Calculated properties

Compound & Space group & Case & Method & Remark & Result & observed \\
\hline
ZrSiS & P4/nmm & (100) surface, 7.0 Å film & LDA & - & ⟨d$_{NN}$⟩ 2.491 Å; height difference between the highest and lowest nuclei in the film 5.699 Å; separation of the closest pair of atoms 2.416 Å & - \\
ordered Hf$_{0.5}$Zr$_{0.25}$Ti$_{0.25}$N & P$\bar{1}$ & O substituting for N (ON) (next to 3 Hf, 1 Ti and 2 Zr), 1 in 16 & r2SCAN & - & D(E) averaged from about 0.4 eV below to about 0.4 eV above E$_F$ 0.358 states/eV per atom & - \\
LiGaS$_2$ & P$\bar{3}$m1 & Br substituting for S (BrS), 1 in 18 & PBE & - & computed largest spacing between adjacent energy levels near the Fermi level 1.425 eV; computed E$_{gap}$ (HOMO-LUMO) 0.000 eV & undoped LiGaS2 (orthorhombic Pna21): band gap 4.15 eV (single crystal, optical absorption) \\
ordered Sn$_{0.2}$Si$_{0.3}$Ge$_{0.5}$ & Cm & In substituting for Sn (InSn) (site 2 of 2), 1 in 6 & PBE & - & lattice constant a 7.119 Å; lattice parameter b 4.111 Å; c 17.23 Å; avg. dopant–NN distance (4 neighbors) 2.648 Å; change in average atomic volume -0.329 % & - \\
Mg3CdO4 & Pm-3m & - & PBE & doubtful: it includes the strain energy of another functional's geometry & formation energy referenced to the Fm$\bar{3}$m phases of MgO and CdO 120.7 meV per atom & - \\
ordered Hf$_{0.5}$Zr$_{0.5}$Se$_2$ & I$\bar{4}$m2 & (100) surface plane, 5.3 Å film & HSE06 & - & valence band maximum below the vacuum level 6.37 eV & - \\
bcc Fe & Im$\bar{3}$m & (111) surface plane, 4.0 Å film & PBEsol & - & D(E) averaged from about 0.2 eV below to about 0.2 eV above E$_F$ 1.174 states/eV per atom; spin polarization near E$_F$ -8.54 %; largest local magnetic moment (spin contribution) 2.821 μ_B & - \\
TiMo$_2$ & P2$_1$/m & (010) surface plane, 8.8 Å film & PET-OMat-S (machine-learned potential) & - & surface energy per unit area 2.37 J/m2 & - \\
Si$_5$C$_3$ & P$\bar{4}$3m & - & PBEsol & - & volume 12.5 Å³/atom & - \\
alpha-cristobalite SiO$_2$ & - & - & HSE06@PBE & - & computed largest spacing between adjacent energy levels near the Fermi level 7.406 eV; computed E$_{gap}$ (HOMO-LUMO) 7.406 eV & SiO2 (quartz, P3121): band gap 9.0 eV (approximate) \\
TaWO$_4$ & Cmmm & - & PBEsol & doubtful: the cell's symmetry or starting geometry may have kept it from a lower structure & D(E) averaged from about 0.4 eV below to about 0.4 eV above E$_F$ 0.416 states/eV per atom & - \\
CSi$_7$ & Cm & (010) surface plane, 5.4 Å film & r2SCAN & - & computed band-gap energy 0.00 eV & - \\
HfZrS3Se & P3m1 & neutral O interstitial, 24-atom cell, from the pure elements & PBE+D3(BJ) & - & E$_{form}$ -1.29 eV & - \\
Ga3As2Sb & Imm2 & (010) surface, 6.3 Å film & HSE06+D3(BJ) & - & computed minimum direct energy gap 1.372 eV & - \\
Na2Ag4NbBiTe8 & Amm2 & - & r2SCAN & - & computed band-gap energy 0.00 eV & - \\
A15 Cr$_3$Si & - & - & r2SCAN+rVV10 & - & D(E) averaged from about 0.4 eV below to about 0.4 eV above E$_F$ 0.642 states/eV per atom & - \\